C10H24BrN2NaO5 (C2): calculated and measured properties

### Volume
| source | value | notes |
|---|---|---|
| r²SCAN+rVV10 | 8.39 Å³/atom | calculated |
| experiment | 8.89 Å³/atom | 293 K, diffraction |